Task: estimate the r²SCAN+rVV10 result for the (101) HfSn2SeS3 surface [Pnma, #62].
Answer: surface energy 0.33 J/m2

Q: What does r²SCAN+rVV10 give for YGeTe3 [Cmc21, #36]?
A: The volume is 34.1 Å³/atom.

Task: estimate the r²SCAN+U result for Ni4VO4(PO4)F2 [P21/c, #14].
Answer: shear modulus 47 GPa and Young's modulus 125 GPa

Task: estimate the r²SCAN+rVV10 result for PrRhO3 [Pnma] (temperature: 300).
Answer: lattice thermal conductivity in its best direction at 300 K by the Boltzmann equation in r2SCAN 8.39 W/(m K), mean lattice thermal conductivity with one isotope of each element at 300 K by the Boltzmann equation in r2SCAN 7.89 W/(m K), share of the heat-carrying phonons' scattering that is by four-phonon collisions at 300 K by the Boltzmann equation in r2SCAN 6.0 %, free path beyond which half of the heat is carried at 300 K by the Boltzmann equation in r2SCAN 28.6 nm, lattice thermal conductivity along a at 300 K by the Boltzmann equation in r2SCAN 8.39 W/(m K) and lattice thermal conductivity along b at 300 K by the Boltzmann equation in r2SCAN 7.40 W/(m K)

Q: What does r²SCAN give for Sr4HgSi [I4mm, #107] (remark: the magnetic order is undecided)?
A: The largest atomic moment is 0.06 μB, the magnetisation is 0.04 T and the size of the spin polarisation at Fermi level is 28 %.

Q: What does r²SCAN+U give for VWO5 [Pmn21, #31]?
A: The bulk modulus is 130 GPa.

Task: estimate the PBEsol result for Ti2NbHgB4 [P-6m2, #187].
Answer: bulk modulus 197 GPa

Task: estimate the Boltzmann equation in PET-MAD, on a structure that the potential relaxed and DFT didn't result for Mg3SeS2 [Imm2, #44] (temperature: 300).
Answer: share of the lattice thermal conductivity that is tunnelling between modes at 300 K by the Boltzmann equation in a learned potential 0.62 %, share of the heat-carrying phonons' scattering that is by four-phonon collisions at 300 K by the Boltzmann equation in a learned potential 8.3 %, free path beyond which half of the heat is carried at 300 K by the Boltzmann equation in a learned potential 80.5 nm, lattice thermal conductivity along a at 300 K by the Boltzmann equation in a learned potential 22.19 W/(m K), lattice thermal conductivity along b at 300 K by the Boltzmann equation in a learned potential 15.10 W/(m K) and lattice thermal conductivity along c at 300 K by the Boltzmann equation in a learned potential 15.69 W/(m K)

Task: estimate the r²SCAN result for the (10-1) surface of Ag2AuGe2Si3P6 [Cm] (remark: may be polar).
Answer: surface energy 1.01 J/m2

Task: estimate the r²SCAN result for KGeTaO5 [C2/c, #15].
Answer: volume 13.7 Å³/atom
As measured, KGeTaO5 (Pna21) has a volume of 15.31 Å³/atom (diffraction).

Q: What does HSE06 give for ζ-vanadia (temperature: 300)?
A: The lattice thermal conductivity along c at 300 K by the Boltzmann equation in HSE06 is 3.69 W/(m K).
As measured, V2O5 (Pmmn) has a thermal conductivity of 4.4 W/(m K) (298 K).

Task: estimate the r²SCAN+U result for Gd3Ti4SbO14 [P21, #4] (remark: the magnetic order is undecided).
Answer: net magnetic moment 0.00 μB/atom

Q: What does a learned potential give for BeCdAs4 [F222] (pair: Be Cd)?
A: The cost of the cheapest exchange of two atoms by a learned potential, in cells that it relaxed and DFT didn't is 0.73 eV and the height of the lowest other order in the smallest cells, or in any if it lies clearly below the crystal, by a learned potential, in cells that it relaxed and DFT didn't is 14 meV per atom.

Q: What does HSE06 give for RbNaNb2Se4 [P63/mmc, #194] (carriers: electrons)?
A: The electron mass in HSE06, in the heaviest direction is 0.99 mₑ, the assured density-of-states mass of the electrons in HSE06 is 1.78 mₑ, the complexity factor of the electrons in HSE06 is 8.9, the assured complexity factor of the electrons in HSE06 is 7.1 and the limited density-of-states mass of the electrons in HSE06 is 1.78 mₑ.

Task: estimate the r²SCAN result for Zr2Ge [I4/mcm, #140].
Answer: phonon-limited resistivity at 300 K along the best direction in r2SCAN, with any correction for spin-orbit coupling 12.26 μΩ cm

Task: estimate the r²SCAN result for the (111) ScFeRh2 surface [P4/mmm, #123].
Answer: work function 4.12 eV

Task: estimate the PBEsol result for the (20-21) Li3Pd2Be13 surface [P-6m2, #187].
Answer: surface energy 1.99 J/m2

Task: estimate the r²SCAN result for ZnGa2ZrN4 [P3m1, #156].
Answer: volume 11.8 Å³/atom

Task: estimate the r²SCAN+rVV10 result for CuAu-I ordered InGaAs2.
Answer: density 5.50 g/cm³, energy above competing phases 23 meV/atom and cohesive energy 3.33 eV/atom

Q: What does r²SCAN give for the (001) Pt12Ga3Sb surface [P4/mmm, #123]?
A: The surface energy is 1.33 J/m2.

Task: estimate the r²SCAN, Reuss's bound at 300 K result for LaPd3Se4 [Pm-3n, #223].
Answer: Reuss bulk modulus at 300 K by r2SCAN 88.4 GPa

Task: estimate the r²SCAN+rVV10 result for ZnSi3SbAs [P-3m1, #164].
Answer: density 4.13 g/cm³ and cohesive energy 3.66 eV/atom

Q: What does the Boltzmann equation for a metal (r²SCAN, scaled by Ziman's formula, with PBEsol's spin-orbit correction) give for α-Ta2C [P-3m1] (spin-orbit: if heavy)?
A: The phonon-limited resistivity at 77 K by Ziman's formula in r2SCAN, with any correction for spin-orbit coupling is 3.45 μΩ cm.

Q: What does r²SCAN+rVV10 give for the (010) surface of TaSe5 [Cmcm]?
A: The work function is 4.38 eV.

Q: What does r²SCAN give for PtGa5 [I4/mcm, #140]?
A: The volume is 17.1 Å³/atom.

Q: What does r²SCAN give for CuFe4AlS8 [R3m, #160]?
A: The formation energy is -0.61 eV/atom.

Task: estimate the r²SCAN+U result for Ba3NiO4 [R-3, #148] (remark: without LO-TO splitting).
Answer: highest zone-center phonon frequency 581 cm-1

Q: What does HSE06 with spin-orbit coupling give for PbCO3 [R32]?
A: The excess of the least direct gap over the band gap with spin-orbit coupling in HSE06 is 0.57 eV, the valley splitting of the valence edge in HSE06 is 0.000 meV and the share of Rashba's pattern in the conduction edge's spins in HSE06 is 15 %.

Task: estimate the HSE06 result for O3-NaRhO2 [R-3m, #166].
Answer: calculated least direct gap 3.34 eV
As measured, it has a band gap of 1.8 eV (298 K, UV-vis diffuse reflectance).

Q: What does HSE06+D3 give for zinc-blende cuprous hydride?
A: The calculated band gap is 1.45 eV.

Q: What does HSEsol, of the electrons alone, at long wavelengths give for NaMgBSe3 [Pnma, #62]?
A: The birefringence is 0.342 and the refractive index is 2.061.

Task: estimate the Boltzmann equation in r²SCAN+rVV10 result for LiHfZrIr2CuSn2 [R3m] (temperature: 300).
Answer: mean lattice thermal conductivity at 300 K by the Boltzmann equation in r2SCAN 1.11 W/(m K), lattice thermal conductivity in its worst direction at 300 K by the Boltzmann equation in r2SCAN 1.10 W/(m K), ratio of the best direction's lattice thermal conductivity to the worst's at 300 K by the Boltzmann equation in r2SCAN 1.03, mean width of the phonons, as a share of their frequency, at 300 K by the Boltzmann equation in r2SCAN 6.51 % and share of the lattice thermal conductivity that is tunnelling between modes at 300 K by the Boltzmann equation in r2SCAN 25.59 %